1. Ga4Al2As5P in Cm: PBEsol V/N 22.3 Å³/atom
2. In3GaSe4 in R3m, uniaxially strained by -0.8% along [11-20]: rVV10 V/N 29.3 Å³/atom
3. Hf3Zr2TiSn2 in Fmmm: GAM V/N 21.4 Å³/atom
4. BaScSi in P4/nmm: PBEsol V/N 27.9 Å³/atom
5. BePb2SSe2 in P-3m1: MS1 V/N 23.1 Å³/atom
6. InAl2N3 in P-3m1, P = 3 GPa: PET-MAD-S 1.6 (machine-learned potential) V/N 9.6 Å³/atom
7. Ca2GeAl in Cmcm: r2SCAN V/N 23.7 Å³/atom
8. Co2PdNi3As3 in Amm2: r2SCAN V/N 12.5 Å³/atom
9. Ir2Zn3 in P-3m1: PBEsol V/N 15.4 Å³/atom
10. CoNi7 in Fm-3m: r2SCAN V/N 10.6 Å³/atom
11. rock-salt zirconium nitride in Fm-3m, +1.6% biaxial strain parallel to (110): PBEsol V/N 12.0 Å³/atom; vs lab value: unstrained ZrN (Fm-3m): volume 11.99 Å³/atom (diffraction)
12. MgGa2GeN4 in I-42m, uniaxially strained by -0.5% along [001]: PET-OMat-S (machine-learned potential) V/N 11.9 Å³/atom
13. radium sulfide (RaS) in P6_3/mmc: r2SCAN V/N 35.6 Å³/atom
14. NaLi2N9 in C2/m: optPBE-vdW V/N 12.2 Å³/atom
15. TiB3N4 in Pm: PBEsol V/N 7.7 Å³/atom
16. Ga2AlPAs2 in P3m1, P = 2 GPa: ωB97X V/N 21.4 Å³/atom
17. MoPtNi2 in I4/mmm: LAK V/N 13.4 Å³/atom
18. CuAu2Zn in P4/mmm: rMS-RPBEl V/N 14.9 Å³/atom
19. Al5AsSb4 in Imm2, P = 1 GPa: vdW-DF2 V/N 30.5 Å³/atom
20. Cu2CdSiSTe2Se in Cm: PET-OMat-S (machine-learned potential) V/N 24.8 Å³/atom
21. HfGe3O8 in Cmmm: LDA V/N 10.0 Å³/atom
22. TiNi2Si2 in I4/mmm: HSE06 V/N 12.6 Å³/atom
23. Pd4PtAg4 in I4/mmm, +1% uniaxial strain along [001]: PBEsol V/N 15.4 Å³/atom
24. Si3GeC6 in Cm, -1.5% biaxial strain parallel to (100): HSE06 V/N 9.8 Å³/atom
25. TiTeSe in Cm: r²SCAN+D3(BJ) V/N 24.7 Å³/atom
26. YAlSi2O7 in C2: MACE-MPA-0 (machine-learned potential) V/N 11.3 Å³/atom
27. Cd2SeTe in R3m, uniaxially strained by +2% along [0001]: PBEsol V/N 31.5 Å³/atom
28. BeMg3SeTe3 in P3m1: r2SCAN V/N 29.0 Å³/atom
29. Cd4ZnSeTe4 in R3m: PET-OMat-S (machine-learned potential) V/N 33.6 Å³/atom
30. BeAg2SiTe4 in I-42m: PET-OMAD-S (machine-learned potential) V/N 27.5 Å³/atom
31. RuIrNi2Al4 in Pmm2: MS-B86bl V/N 12.7 Å³/atom
32. trirutile-type MgBi2O6, -1% biaxial strain parallel to (001): PET-OMat-S (machine-learned potential) V/N 13.3 Å³/atom